* wurtzite cadmium(II) selenide in P63mc, at a pressure of 3 GPa: GLLB-SC hole mass (harmonic mean over directions) 0.290 m_e [experiment: CdSe (P63mc) at ambient pressure: hole mass 0.6 m_e (density-of-states)]
* rhombohedral ordered Sc0.5Al0.5N in R3m, +0.8% strain applied along the [1-100] axis: BLYP (remark: doubtful) hole mass (harmonic mean over directions) 2.239 m_e
* hexagonal cadmium monosulfide in P63mc: DFT-PBEsol hole mass (harmonic mean over directions) 0.304 m_e [experiment: CdS (phase not stated): hole mass 0.8 m_e (weighted average)]
* GaAlP2 in P-4m2, +3.6% biaxial strain in the (110) plane, other dimensions held: DFT-PBE hole mass (harmonic mean over directions) 0.247 m_e
* cubic spinel zinc thioindate: DFT-PBEsol hole mass (harmonic mean over directions) 0.919 m_e
* AlBAs2 in P-4m2: DFT (LDA) hole mass (harmonic mean over directions) 0.215 m_e
* rhombohedral LiNCO in R3m: DFT-PBEsol (remark: doubtful) hole mass (harmonic mean over directions) 2.039 m_e
* rhombohedral MgGeO2 in R-3m: mBJ hole mass (harmonic mean over directions) 0.666 m_e
* orthorhombic hafnium germanate in Cmmm: DFT (LDA) hole mass (harmonic mean over directions) 1.651 m_e
* zinc-blende gallium monophosphide: DFT-PBEsol hole mass (harmonic mean over directions) 0.206 m_e, shear modulus (Hill average) 53.16 GPa, Young's modulus (Hill average) 132.1 GPa, elastic constant C11 135.0 GPa, elastic constant C12 60.71 GPa, elastic constant C44 67.59 GPa [experiment: hole mass 0.6 m_e (weighted average), shear modulus 55.3 GPa (isotropic average of measured elastic constants), Young's modulus 140 GPa, C11 140 GPa, C12 62.53 GPa (single crystal, 300 K), C44 70.5 GPa (cubic, single crystal)]
* TlYSe2 in I4/mcm: DFT-r2SCAN hole mass (harmonic mean over directions) 0.512 m_e
* alpha-Zr2N2S, +1% (0001) biaxial strain: DFT-PBE hole mass (harmonic mean over directions) 0.426 m_e, energy relative to the unstrained cell 2.921 meV/atom, mean in-plane stress, positive in tension 3.087 GPa
* rhombohedral ScLiS2 in R-3m, at a pressure of 4 GPa: DFT-PBEsol hole mass (harmonic mean over directions) 0.619 m_e
* tetragonal GaYN2 in P-4m2, +1.5% (110) biaxial strain: LAK hole mass (harmonic mean over directions) 1.489 m_e, energy relative to the unstrained cell 3.494 meV/atom, mean in-plane stress, positive in tension 1.878 GPa
* zinc-blende CdTe in F-43m, +2.4% biaxial strain in the (001) plane, other dimensions held: DFT-PBE hole mass (harmonic mean over directions) 0.105 m_e, energy relative to the unstrained cell 9.447 meV/atom, mean in-plane stress, positive in tension 1.639 GPa [experiment: unstrained CdTe (F-43m): hole mass 0.63 m_e]
* cubic boron monoarsenide, -1.6% (111) biaxial strain: GFN1-xTB (tight binding) hole mass (harmonic mean over directions) 0.212 m_e, energy relative to the unstrained cell 8.721 meV/atom, mean in-plane stress, positive in tension -6.911 GPa
* rock-salt NaCl, at a pressure of 6 GPa: revPBE hole mass (harmonic mean over directions) 1.147 m_e
* trigonal GaSrGeH in P3m1: DFT-PBEsol hole mass (harmonic mean over directions) 0.198 m_e, shear modulus (Hill average) 42.46 GPa, Young's modulus (Hill average) 100.2 GPa, elastic constant C11 141.6 GPa, elastic constant C12 33.00 GPa
* rock-salt calcium monosulfide in Fm-3m, at a pressure of 1 GPa: DFT-PBE hole mass (harmonic mean over directions) 0.500 m_e, shear modulus (Hill average) 40.94 GPa, Young's modulus (Hill average) 100.4 GPa, elastic constant C11 133.7 GPa, elastic constant C12 24.97 GPa
* rhombohedral AgNCO in R3m: DFT-PBE hole mass (harmonic mean over directions) 1.380 m_e
* antifluorite disodium selenide: GLLB-SC (remark: doubtful) hole mass (harmonic mean over directions) 1.085 m_e
* tetragonal ordered LiIn0.5Ga0.5Te2 in I-4: PBEsol+D3(BJ) hole mass (harmonic mean over directions) 0.363 m_e
* orthorhombic Al3PN2 in Cmc21: optB88-vdW (remark: doubtful) hole mass (harmonic mean over directions) 1.701 m_e
* CuAu-ordered GaAlN2 in P-4m2, +2.4% biaxial strain in the (001) plane, other dimensions held: DFT-PBE hole mass (harmonic mean over directions) 0.475 m_e